Simulation summary

formula, symmetry, lab value, theory, volume per atom [Å^3/atom]
cubic PbF2, -, volume = 17.38 Å³/atom (diffraction), HSE06+D3, 17.2
LaScGe, I4/mmm, -, r²SCAN+rVV10, 25.8
hexagonal PtPb, -, volume = 21.49 Å³/atom (diffraction), r²SCAN, 22.3
CaBe2Ge2-type HoIr2Si2, -, -, r²SCAN, 16.4
CeRh6Si4, P-6m2, -, r²SCAN, 14.5
Ca5Pd2Sb, I4/mcm, -, r²SCAN, 27.9
HfCd2B, P-3m1, -, r²SCAN, 17.1
Ca3Be4Zn2As6, C2/c, -, r²SCAN+rVV10, 18.5
BaPt2Ge2, I4/mmm, -, r²SCAN, 22.6
Sm2O3, R-3c, Sm2O3 (C2/m): volume = 14.97 Å³/atom (diffraction), r²SCAN, 15.9
CdPbP14, Pnma, -, r²SCAN, 22.7
ThRu2Si2, I4/mmm, -, GGA-PBE, 17.4
Ba3Al3Si, Imm2, -, r²SCAN, 33.5
PtAl12, Cmmm, -, r²SCAN, 16.4
LiTiO(PO4), Pnnm, LiTiO(PO4) (Pnma): volume = 10.67 Å³/atom (diffraction), r²SCAN, 11.7
CsZr2Te3, P-6m2, -, GGA-PBEsol, 29.0
HgBeGeS4, I-4, -, r²SCAN, 21.0
RbBaSrPt, P3m1, -, r²SCAN+rVV10, 50.7
SrMgGe, Pnma, -, r²SCAN, 25.8
Ca2H2S3, P-3m1, -, GGA-PBEsol, 19.9
AcOI, P4/nmm, -, r²SCAN+D4, 27.8
Au2Bi, Fd-3m, volume = 20.87 Å³/atom (diffraction), GGA-PBE, 22.0
LaBi3O4I4, Amm2, -, vdW-DF3-opt2, 24.9
Ti2WB6, R3m, -, r²SCAN, 8.9